formula	space group	system	expt.	functional	volume [Å3/atom]
monoclinic SrPb5Te6	C2/m, no. 12	(010) plane strained biaxially by +1.5%	-	PET-MAD-S 1.6 (machine-learned potential)	36
rhombohedral Mg2SSe	R-3m, no. 166	(0001) plane strained biaxially by -1%	-	DFT (PBEsol)	18
SrH2S2	P-3m1	-	-	vdW-DF3-opt2	21
trigonal TaSi4C4Sn	P3m1, no. 156	-	-	DFT (PBEsol)	13
MnP-type PtGe	Pnma, no. 62	(100) plane strained biaxially by +1.5%	unstrained PtGe (Pnma): volume 16.14 Å³/atom (diffraction)	r2SCAN+SOC	17
L12 Pt3Ag	Pm-3m, no. 221	-	volume 14.83 Å³/atom (diffraction)	SCAN	15
Ca3Hf2PbO9	P-3m1	-	-	hybrid DFT (HSE06)	14
orthorhombic RuW3O8	Immm, no. 71	-	-	PET-OMAD-S (machine-learned potential)	11